Simulation summary

When beta-Sn (at 3 GPa) is calculated with r2SCAN (remark: without LO-TO splitting), the maximum zone-center phonon frequency (no LO-TO splitting) is 141 cm⁻¹. In the lab, Sn (β-Sn, I41/amd) shows a highest zone-centre phonon of 126.6 cm⁻¹ (Γ5 mode, zero-pressure value of fit to pressure data, Raman spectroscopy).
When C2MoTa (P-3m1, No. 164) is calculated with PBEsol (remark: without LO-TO splitting), the maximum zone-center phonon frequency (no LO-TO splitting) is 667 cm⁻¹.
We ran PET-OMAD-S (machine-learned potential) on rock-salt CNb (remark: without LO-TO splitting) and found that its maximum zone-center phonon frequency (no LO-TO splitting) is 517 cm⁻¹. In experiments on it, the zone-centre TO phonon is 17 THz (zone-centre optical mode, TO and LO not distinguished).
When half-Heusler LiInSn (F-43m) is calculated with PET-OMAD-S (machine-learned potential) (remark: without LO-TO splitting), the maximum zone-center phonon frequency (no LO-TO splitting) is 220 cm⁻¹.
We ran PBEsol on AlBP2 (R3m, No. 160) (uniaxially strained by +2% along [11-20]) (remark: without LO-TO splitting) and found that its maximum zone-center phonon frequency (no LO-TO splitting) is 706 cm⁻¹.
We ran PET-OMAD-S (machine-learned potential) on zinc-blende InP (F-43m, No. 216) (at 6 GPa) (remark: without LO-TO splitting) and found that its maximum zone-center phonon frequency (no LO-TO splitting) is 328 cm⁻¹. When InP (zinc blende (B3), F-43m) at ambient pressure is measured, the highest zone-centre phonon is 306.9 cm⁻¹ (confocal micro-Raman).
When AgAlTi2 (P3m1, No. 156) is calculated with PBEsol (remark: without LO-TO splitting), the maximum zone-center phonon frequency (no LO-TO splitting) is 322 cm⁻¹.
When MgTe4Zn3 (I-42m, No. 121) is calculated with PBEsol (remark: without LO-TO splitting), the maximum zone-center phonon frequency (no LO-TO splitting) is 259 cm⁻¹.
When C2NbSi (P3m1, No. 156) is calculated with PBEsol (remark: without LO-TO splitting), the maximum zone-center phonon frequency (no LO-TO splitting) is 713 cm⁻¹.
When MoSiTi (P3m1, No. 156) is calculated with r2SCAN (remark: without LO-TO splitting), the maximum zone-center phonon frequency (no LO-TO splitting) is 430 cm⁻¹.
We ran PBEsol on AsKZn (P-6m2, No. 187) (remark: without LO-TO splitting) and found that its maximum zone-center phonon frequency (no LO-TO splitting) is 245 cm⁻¹.
When Ba2O6RuTa (Fm-3m, No. 225) is calculated with MACE-MPA-0 (machine-learned potential) (remark: without LO-TO splitting), the maximum zone-center phonon frequency (no LO-TO splitting) is 721 cm⁻¹.
We ran r2SCAN on GaLi (Fd-3m, No. 227) ((001) in-plane biaxial strain of -3%) (remark: without LO-TO splitting) and found that its maximum zone-center phonon frequency (no LO-TO splitting) is 386 cm⁻¹.
When LiNi2Si (Fm-3m) is calculated with PBEsol (remark: without LO-TO splitting), the maximum zone-center phonon frequency (no LO-TO splitting) is 519 cm⁻¹.
We ran PET-OMAD-S (machine-learned potential) on B6Sr (Pm-3m, No. 221) (remark: without LO-TO splitting) and found that its maximum zone-center phonon frequency (no LO-TO splitting) is 1185 cm⁻¹.
We ran PET-OMAD-S (machine-learned potential) on In3La (Pm-3m, No. 221) (remark: without LO-TO splitting) and found that its maximum zone-center phonon frequency (no LO-TO splitting) is 138 cm⁻¹.
When rock-salt HfN (uniaxially strained by +1.6% along [110]) is calculated with PBEsol (remark: without LO-TO splitting), the maximum zone-center phonon frequency (no LO-TO splitting) is 507 cm⁻¹.
We ran PBEsol on zinc-blende BeS (remark: without LO-TO splitting) and found that its maximum zone-center phonon frequency (no LO-TO splitting) is 578 cm⁻¹.
We ran r2SCAN on Ti2VCN2 (I4/mmm) (remark: without LO-TO splitting) and found that its maximum zone-center phonon frequency (no LO-TO splitting) is 692 cm⁻¹.
We ran PBEsol on Cd2Sb2Sr (P-3m1, No. 164) (remark: without LO-TO splitting) and found that its maximum zone-center phonon frequency (no LO-TO splitting) is 140 cm⁻¹.
We ran PET-OMAD-S (machine-learned potential) on rock-salt CTa (Fm-3m, No. 225) (remark: without LO-TO splitting) and found that its maximum zone-center phonon frequency (no LO-TO splitting) is 563 cm⁻¹.
When Lu (P63/mmc) (+1% biaxial strain in the (0001) plane) is calculated with MACE-MPA-0 (machine-learned potential) (remark: without LO-TO splitting), the maximum zone-center phonon frequency (no LO-TO splitting) is 69 cm⁻¹.
We ran PBEsol on KTaO3 (Pm-3m) (-1.2% biaxial strain in the (001) plane) (remark: without LO-TO splitting) and found that its maximum zone-center phonon frequency (no LO-TO splitting) is 578 cm⁻¹. In experiments on unstrained KTaO3 (Pm-3m), the highest zone-centre phonon is 543 cm⁻¹ (powder, 300 K, infrared reflectivity).
We ran r2SCAN on Al2CuTi (P4/mmm, No. 123) (remark: without LO-TO splitting) and found that its maximum zone-center phonon frequency (no LO-TO splitting) is 388 cm⁻¹.
When cubic Li2S is calculated with PBEsol (remark: without LO-TO splitting), the maximum zone-center phonon frequency (no LO-TO splitting) is 386 cm⁻¹. Experiment gives it a highest zone-centre phonon of 373 cm⁻¹ (powder, Raman spectroscopy).
We ran PET-OMAD-S (machine-learned potential) on BaGaSnH (P3m1) (remark: without LO-TO splitting) and found that its maximum zone-center phonon frequency (no LO-TO splitting) is 1151 cm⁻¹.
When cubic perovskite Cl3KMg is calculated with PBE (remark: without LO-TO splitting), the maximum zone-center phonon frequency (no LO-TO splitting) is 262 cm⁻¹.
When AlInP2 (P3m1, No. 156) is calculated with PBEsol (remark: without LO-TO splitting), the maximum zone-center phonon frequency (no LO-TO splitting) is 411 cm⁻¹.
When C3HfTaW (I4mm, No. 107) is calculated with PET-OMAD-S (machine-learned potential) (remark: without LO-TO splitting), the maximum zone-center phonon frequency (no LO-TO splitting) is 686 cm⁻¹.
When AlCTa3 (Pm-3m, No. 221) is calculated with PBEsol (remark: without LO-TO splitting), the maximum zone-center phonon frequency (no LO-TO splitting) is 714 cm⁻¹.
When B2 AlIr (Pm-3m, No. 221) is calculated with PBEsol (remark: without LO-TO splitting), the maximum zone-center phonon frequency (no LO-TO splitting) is 294 cm⁻¹.
When SbTa3 (Pm-3n, No. 223) is calculated with r2SCAN (remark: without LO-TO splitting), the maximum zone-center phonon frequency (no LO-TO splitting) is 215 cm⁻¹.